rhombohedral Sb2Te3 (space group R-3m), +3.38% shear strain between [1-100] and [0001] by HSE06+D3 -> calculated E$_{gap}$ 0.37 eV; vs experiment: unstrained Sb2Te3 (rhombohedral, R-3m): band gap = 0.3 eV
TiPt$_{2}$Se$_{3}$Te$_{3}$ (space group P3m1) by rev-vdW-DF2 -> mean density of states in a window of roughly ±0.2 eV centred on E$_{F}$ 0.339 states/eV per atom
Nb$_{4}$W$_{2}$Si$_{3}$Ge (space group Amm2) by r2SCAN -> volume 15.5 Å3/atom
Na$_{5}$CuO$_{2}$Te (space group P4/mmm) by r2SCAN (remark: doubtful: the cell may not be fully relaxed) -> hole effective mass (harmonic mean over directions) 1.238 m0
Li2CdSi (space group F-43m) by r2SCAN -> E$_{f}$ -0.25 eV atom⁻¹
HgZn$_{6}$S$_{7}$ (space group R3m) by r2SCAN -> strong-absorption edge at α = 10 × 10⁴ cm⁻¹ 3.226 eV, reflectance R at λ = 589 nm 20.00 %, n(589 nm) 2.614, 589 nm extinction coefficient 0.102, n(193 nm) 3.074, 193 nm extinction coefficient 2.095
Pt$_{5}$CuP (space group P4/mmm), -1.2% uniaxial deformation along [100] by WC -> calculated E$_{gap}$ 0.00 eV
Mg$_{2}$ZrPbO$_{6}$ (space group R3), under biaxial strain of +3% in the (0001) plane, other dimensions fixed by SCAN (remark: doubtful) -> hole effective mass (harmonic mean over directions) 2.422 m0
HgAsP (space group C2) by PBEsol -> cell parameter a 7.031 Å, cell length b 5.533 Å, c-axis lattice parameter 6.803 Å, density 7.950 g/cm3, average nearest-neighbour interatomic distance 2.485 Å, cell angle beta (conventional cell) 104.6 °
Ca$_{4}$Bi$_{2}$O (space group I4/mmm), +1% uniaxial deformation along [100] by PBEsol -> hole effective mass (harmonic mean over directions) 0.175 m0, ΔE vs. the undeformed cell 0.621 meV/atom, σ (uniaxial, tension positive) 0.863 GPa
Sc$_{3}$GaAl$_{3}$N$_{7}$ (space group R3m), -1% uniaxial deformation along [1-100] by PET-MAD-S 1.6 (machine-learned potential) -> ΔE vs. the undeformed cell 1.219 meV/atom, σ (uniaxial, tension positive) -4.104 GPa
C$_{5}$H$_{7}$N$_{11}$O$_{6}$ (space group P-1), pressurized to 3 GPa by rVV10 -> cell parameter a 6.340 Å, cell length b 7.007 Å, c-axis lattice parameter 11.74 Å, density 2.072 g/cm3, average nearest-neighbour interatomic distance 1.185 Å, minimum distance from H to its nearest neighbors 1.022 Å; vs experiment: C5H7N11O6 (P-1): a = 6.843, b = 7.191, c = 12.012 Å (single crystal, 150 K, single-crystal X-ray diffraction, on the paper's own axes)